HSE gives MgPb4Te3SSe (space group Cm, #8) a mean atomic volume of 30 Å3/atom. LDA predicts that HfO2 (space group P42/nmc) (at 7.5 GPa) has a mean atomic volume of 10 Å3/atom. Experimentally, HfO2 (P21/c) at ambient pressure has a volume of 11.53 Å³/atom (diffraction). GW (G₀W₀@r2SCAN) predicts that zircon-type ScVO4 has a calculated band-gap energy of 4.6 eV. In the lab, it shows an optical gap of 3.49 eV (77 K, lowest band of the luminescence excitation spectrum). TPSS predicts that Fe3Ge (space group Pm-3m, #221) has a N(E) within ~0.2 eV of EF of 0.668 states/eV per atom, an average electron speed at the Fermi level of 2.651 10⁵ m/s, a spin polarization near the Fermi level of -50.24 % and a largest local spin magnetic moment μ_spin of 2.170 Bohr magnetons. When Fe3Ge (Pm-3m) is measured, the ordered moment is 2.2 μB (for Fe, by magnetisation measurements). PET-OMat-S (machine-learned potential) gives TiWSi (space group P4/nmm, #129) a mean atomic volume of 16 Å3/atom. HSE gives YSc2InN4 (space group Cmmm, #65) (+1% (001) biaxial strain, out-of-plane dimension fixed) a calculated band-gap energy of 1.8 eV. r²SCAN predicts that In4BiSb2Se (space group I-42m, #121) (under biaxial strain of +2% in the (100) plane) has a mean atomic volume of 36 Å3/atom. AM05 gives La2CCl (space group R-3m, #166) a mean atomic volume of 23 Å3/atom. As measured, it has a volume of 23.54 Å³/atom (diffraction).